Computed values

Rb₂PdF₂I₂ (Pmm2) by SevenNet-0 (machine-learned potential) -> volume per atom 32.5 Å^3/atom
Pb₃SeTe₂ (C2/c) by DFT-PBEsol -> volume per atom 31.7 Å^3/atom
TaPd₄ (I4/m) by DFT (r2SCAN) -> volume per atom 15.2 Å^3/atom
SrRu₂O₆ (P-31m) by DFT (LDA) -> volume per atom 13.0 Å^3/atom
AlB2N3 (Cm), at 16 GPa by r2SCAN+rVV10 -> volume per atom 7.9 Å^3/atom
BaMgSi (P4/nmm) by MACE-MPA-0 (machine-learned potential) -> volume per atom 28.6 Å^3/atom; vs observed: volume 27.88 Å³/atom (diffraction)
Rb₂HfCl₂I₄ (C2/m) by DFT (r2SCAN) -> volume per atom 38.6 Å^3/atom
fcc Ir, -0.8% uniaxial strain along [110] by rMS-RPBEl -> volume per atom 13.9 Å^3/atom; vs observed: unstrained Ir (Fm-3m): volume 14.15 Å³/atom (diffraction)
MoSi₃C₄ (Cm) by DFT (r2SCAN) -> volume per atom 11.0 Å^3/atom
SrCu₃O₄ (Cmmm) by MACE-MPA-0 (machine-learned potential) -> volume per atom 13.8 Å^3/atom
NiCu₂In₄ (R-3m) by DFT (r2SCAN) -> volume per atom 19.2 Å^3/atom
Ba₂PdCuP₂ (P-6m2) by r2SCAN-L -> volume per atom 24.0 Å^3/atom
Al₃NAs₂ (I-4m2), at 12 GPa by PET-OMat-S+D3(BJ) (machine-learned potential) -> volume per atom 15.9 Å^3/atom
KNa₂SbS₂Se₂ (Fmm2) by PET-OMAD-S+D3(BJ) (machine-learned potential) -> volume per atom 24.0 Å^3/atom
Y₃Hf₂ZrP₆ (C2/m) by r2SCAN+SOC -> volume per atom 20.2 Å^3/atom
MnCoNi4 (Pmm2), at 10 GPa by DFT-PBEsol -> volume per atom 10.0 Å^3/atom